Calculated properties

A two-dimensional (2D) nanosheet of HfSSe was studied in PET-MAD-S 1.6 (machine-learned potential) (remark: without LO-TO splitting), where its highest optical phonon frequency at Γ equals 304 cm^-1. CuAlSb4O12 (P2/m, No. 10) was studied in SevenNet-l3i5 (machine-learned potential) (remark: without LO-TO splitting), where its highest optical phonon frequency at Γ equals 625 cm^-1. Within MACE-MPA-0 (machine-learned potential), anatase HfO2 (remark: without LO-TO splitting) is found to have a highest optical phonon frequency at Γ of 568 cm^-1. Experiment gives HfO2 (P21/c) a highest zone-centre phonon of 773 cm⁻¹ (Raman scattering). Within DFT (PBE), LiH (Fm-3m, No. 225) (-1.5% axial strain in the [110] direction) (remark: without LO-TO splitting) is found to have a highest optical phonon frequency at Γ of 621 cm^-1. Experiment gives unstrained LiH (Fm-3m) a highest zone-centre phonon of 592.4 cm⁻¹. Within DFT (r2SCAN), rock-salt NbC (Fm-3m, No. 225) (under biaxial strain of -2.4% in the (001) plane) (remark: without LO-TO splitting) is found to have a highest optical phonon frequency at Γ of 582 cm^-1. In experiments on unstrained NbC (Fm-3m), the zone-centre TO phonon is 17 THz, or 567 cm⁻¹ (zone-centre optical mode, TO and LO not distinguished). A two-dimensional (2D) nanosheet of NbWTe4 (+1% equibiaxial in-plane strain) was studied in DFT (PBE) (remark: without LO-TO splitting), where its highest optical phonon frequency at Γ equals 254 cm^-1. Hf5NbN6 (P-3m1, No. 164) was studied in MACE-MPA-0 (machine-learned potential) (remark: without LO-TO splitting), where its highest optical phonon frequency at Γ equals 467 cm^-1. GeSi2 (C2/m) (+1.2% uniaxial strain along [100]) was studied in MACE-MPA-0 (machine-learned potential) (remark: without LO-TO splitting), where its highest optical phonon frequency at Γ equals 407 cm^-1. ZrRuN2 (R-3m) (+2.4% shear strain between [0001] and [1-100]) was studied in PET-OMat-S (machine-learned potential) (remark: without LO-TO splitting), where its highest optical phonon frequency at Γ equals 607 cm^-1. ordered Sn0.25Si0.75 (P-4m2, No. 115) (+2.25% axial strain in the [110] direction) was studied in GFN1-xTB (tight binding) (remark: without LO-TO splitting), where its highest optical phonon frequency at Γ equals 450 cm^-1. CoAl3 (P4/mmm, No. 123) (under biaxial strain of +2.4% in the (001) plane) was studied in PET-OMat-S (machine-learned potential) (remark: without LO-TO splitting), where its highest optical phonon frequency at Γ equals 290 cm^-1. Within DFT (PBEsol), B2 RuAl (Pm-3m, No. 221) (-3% axial strain in the [001] direction) (remark: without LO-TO splitting) is found to have a highest optical phonon frequency at Γ of 332 cm^-1. SnGeO3 (Cm, No. 8) was studied in MACE-MPA-0 (machine-learned potential) (remark: without LO-TO splitting), where its highest optical phonon frequency at Γ equals 823 cm^-1. Cs2YAsSe (P-6m2, No. 187) was studied in DFT (PBE) (remark: without LO-TO splitting), where its highest optical phonon frequency at Γ equals 209 cm^-1. Within PET-OMat-S (machine-learned potential), K3BaSe2Br (P4/mmm, No. 123) (remark: without LO-TO splitting) is found to have a highest optical phonon frequency at Γ of 125 cm^-1. Within MACE-MPA-0 (machine-learned potential), HgPbSe2 (P3m1) (remark: without LO-TO splitting) is found to have a highest optical phonon frequency at Γ of 136 cm^-1.